DFT results

When C20Br14N4 [P-1] (at 3 GPa) is calculated with HSE06+D3, the lattice parameter a is 8.224 angstrom, the unit-cell edge length b is 8.321 angstrom, the lattice parameter c is 10.84 angstrom, the crystallographic density Dx is 3.660 g/cm³, the nearest-neighbor distance averaged over all atoms is 1.544 angstrom and the avg. 1NN shell distance (Br site) is 1.851 angstrom.
We ran r²SCAN on Au6Si [P4/mmm] and found that its E_f is 0.01 eV atom⁻¹.
We ran mTASK on MnFeZrGe2 [I-4m2] and found that its total magnetic moment per atom is 1.14 μ_B/atom.
We ran HSE06 on Al2SSe2 [I4_1md] (-2.4% uniaxial strain along [110]) and found that its effective mass of electrons is 0.42 m_e.
We ran HSE06 on SrPbMgH6 [P3m1] (+2.4% shear strain between [0001] and [1-100]) and found that its theoretical Eg is 2.13 eV.
When HfV2N [P4/nmm] is calculated with PBEsol (remark: doubtful: the cell is unstable against strain in DFT), the elastic constant C44 is 30.08 GPa, the Hill-averaged Poisson ratio is 0.355, the longitudinal sound speed in the polycrystalline material is 5.768 km/s, the shear sound speed (polycrystalline) is 2.732 km/s and the ΘD (elastic) is 394.3 K.
When Mn2AlB2 MAB phase [Cmmm] (-1.2% biaxial strain in the (001) plane) is calculated with r²SCAN, the total magnetic moment per atom is 0.19 μ_B/atom.
In the lab, InSb (F-43m) shows a volume of 33.98 Å³/atom (diffraction). We ran PBEsol on InSb [P-6m2] and found that its volume is 26.0 A^3/atom.
As measured, CS2 (phase not stated) at ambient pressure has a density of 1.5539 g/cm³ (157.5 K). We ran r2SCAN+D3(BJ) on CS2 (carbon disulfide) [Cmce] (at 4 GPa) and found that its lattice parameter a is 5.601 angstrom, its unit-cell edge length b is 5.021 angstrom, its crystallographic density Dx is 2.119 g/cm³, its nearest-neighbor distance averaged over all atoms is 1.548 angstrom and its avg. 1NN shell distance (S site) is 1.548 angstrom.
When RhCu7 [Fm-3m] (-2% biaxial strain in the (001) plane) is calculated with GFN1-xTB (tight binding), the volume is 13.6 A^3/atom.
We ran r2SCAN+D3(BJ) on orthorhombic mercury(II) oxide (-0.75% uniaxial strain along [100]) and found that its E_strain is 0.264 meV per atom and its stress along the uniaxial loading direction (positive for tension) is -0.668 GPa.
We ran r²SCAN on Ti4CrN4 [I4/m] (+2.4% biaxial strain in the (001) plane) and found that its volume is 10.6 A^3/atom.
When CaLaIrPt [Amm2] is calculated with vdW-DF-C09, the E_f is -0.72 eV atom⁻¹.
When Nb5Fe4Au [P4/mmm] is calculated with MACE-MPA-0 (machine-learned potential), the volume is 15.2 A^3/atom.
We ran PBEsol on Sc4AgNi2Zn [R-3m] and found that its elastic constant C33 is 151.9 GPa, its elastic constant C44 is 34.23 GPa, its Hill-averaged Poisson ratio is 0.341, its longitudinal sound speed in the polycrystalline material is 5.114 km/s, its shear sound speed (polycrystalline) is 2.513 km/s and its ΘD (elastic) is 327.0 K.
We ran HSE06 on Au6CdPb [Pmm2] (remark: without LO-TO splitting) and found that its maximum zone-center phonon frequency (no LO-TO splitting) is 141 cm^-1.
We ran MS-B86bl on Co2AgNi5 [P2] and found that its DOS within ~0.2 eV of EF is 0.840 states/eV per atom, its spin polarisation near the Fermi level is -65.38 % and its maximum site-projected spin moment is 1.927 μB.
We ran HSE06 on La2NiSb [Pnma] (+1% uniaxial strain along [001]) and found that its theoretical Eg is 0.00 eV.
We ran mBEEF on VAg3 [I4/mmm] (remark: not the ground state; doubtful: it includes the strain energy of another functional's geometry) and found that its E_f is 0.16 eV atom⁻¹.
When Pb2GeO4 (lead orthogermanate) [I4/mmm] (at 16 GPa) is calculated with r²SCAN, the volume is 12.3 A^3/atom.
When Sr3Ga2O6 [R-3c] is calculated with r²SCAN, the effective mass of electrons is 0.47 m_e.
When SO3 (sulphur trioxide) [P2_1/c] (+3% biaxial strain in the (001) plane, other dimensions held) is calculated with HSE06+BSE, the lowest direct exciton binding energy is 2.347 eV, the lowest bright exciton energy is 5.525 eV, the strong-absorption onset (α = 10 μm⁻¹) is 5.395 eV, the R(589 nm) is 6.419 % and the n(589 nm) is 1.679.
We ran HSE06 on SnPb4S2Te3 [I4mm] (-0.8% biaxial strain in the (001) plane) and found that its lattice parameter a is 4.421 angstrom, its lattice parameter c is 31.65 angstrom, its crystallographic density Dx is 7.487 g/cm³, its nearest-neighbor distance averaged over all atoms is 2.960 angstrom, its minimum distance from Te to its nearest neighbors is 3.083 angstrom and its longest Te bond length in the first coordination shell is 3.646 angstrom.
When Mg2Zn3Se3Te2 [R3m] is calculated with r²SCAN, the effective mass of electrons is 0.15 m_e.
We ran HSE06 on Fe4SiGe3 [Im-3m] and found that its theoretical Eg is 0.00 eV.
When SrPb2 [P2_1/m] (on the lattice of SrSb2) is calculated with r²SCAN, the DOS within ~0.4 eV of EF is 0.631 states/eV per atom.
We ran HSE06 on Ti3HfO [Pm-3m] and found that its DOS within ~0.2 eV of EF is 0.473 states/eV per atom, its Hill-averaged shear modulus GH is 87.75 GPa, its aggregate Young's modulus Y (VRH) is 221.2 GPa, its elastic constant C11 is 229.4 GPa, its elastic constant C12 is 115.8 GPa and its elastic constant C44 is 117.4 GPa.
We ran GAM on Ti2BiSb3 [Fmm2] (+0.5% biaxial strain in the (001) plane) and found that its theoretical Eg is 0.00 eV.
When V2MoO8 [Cmm2] is calculated with B3LYP, the theoretical Eg is 2.34 eV.
When TaW3Cu2 [Cmmm] is calculated with r2SCAN+rVV10, the E_f is 0.23 eV atom⁻¹.
When Ba2OsCoO6 [Fm-3m] is calculated with TM (remark: not the ground state), the DOS within ~0.2 eV of EF is 0.891 states/eV per atom, the spin polarisation near the Fermi level is 17.60 % and the maximum site-projected spin moment is 2.616 μB.
When MnFe2Si [Fm-3m] is calculated with MACE-MPA-0 (machine-learned potential), the Hill-averaged shear modulus GH is 112.9 GPa, the aggregate Young's modulus Y (VRH) is 282.6 GPa, the elastic constant C11 is 287.6 GPa, the elastic constant C12 is 140.9 GPa, the elastic constant C44 is 150.6 GPa and the Hill-averaged Poisson ratio is 0.252.